Simulation summary

formula, symmetry, case, theory, result, experimental value
USeS, Immm, -, r2SCAN meta-GGA, density 8.13 g/cm³; cohesive energy 5.32 eV/atom; states at Fermi level 0.525 per eV per atom, -
TlVBr3, P63/mmc, -, r²SCAN+rVV10, calculated band gap 1.95 eV, -
KNb₃O₈ (potassium triniobate), Cmcm, compare: mixture, RPBE, volume in RPBE 16.31 Å³ per atom; formation energy in RPBE -2.514 eV per atom, volume = 14.91 Å³/atom (diffraction)
HfSe2S3, P21/m, -, HSE06 hybrid DFT, calculated band gap 0.00 eV, -
caesium silver bismuth chloride double perovskite, -, -, r2SCAN meta-GGA, density 4.17 g/cm³; energy above competing phases -18 meV/atom; cohesive energy 3.02 eV/atom, -
TlAlSBr2, Immm, -, r²SCAN+rVV10, density 4.73 g/cm³; energy above competing phases 55 meV/atom; cohesive energy 3.53 eV/atom, -
CdS₂O₇ (cadmium pyrosulfate), P1̄, -, r2SCAN meta-GGA, formation energy -1.41 eV per atom, -
V₄C₂N, C2, compare: mixture, PBEsol against the same mixture, energy in PBEsol above the mixture of its competing phases 30 meV per atom, -
Cs₂Be₂S₃O₁₂, Imm2, -, DD-r²SCANH with spin-orbit coupling, excess of the least direct gap over the band gap by DD-r2SCANH 0.02 eV, -
PdCsBr₃, Pm3̄m, -, r²SCAN+rVV10, density 5.55 g/cm³; energy above competing phases -25 meV/atom; cohesive energy 3.05 eV/atom; states at Fermi level 0.24 per eV per atom, -
ordered Ga₀.₅Al₁.₅O₃, R3, -, AFQMC on the volume (with the RPA's size correction and r²SCAN's curve), volume by AFQMC 8.84 Å³ per atom; bulk modulus by AFQMC 249 GPa, -
Mn₅Rb₂O₈, C2, -, r2SCAN meta-GGA, volume 15.7 Å³ per atom, -
KOs₂O₆H, C2, -, r²SCAN+rVV10, formation energy -1.28 eV per atom, -
CsPF₆ (caesium hexafluorophosphate), Pa3̄, -, DD-r²SCANH with spin-orbit coupling, calculated band gap 14.58 eV, -
Hg₂OCl, C2/c, -, HSE06 hybrid DFT, volume 21.1 Å³ per atom, volume = 20.19 Å³/atom (diffraction)
ScAlO₆H₆, R3̄, -, r²SCAN+rVV10, volume 7.7 Å³ per atom, -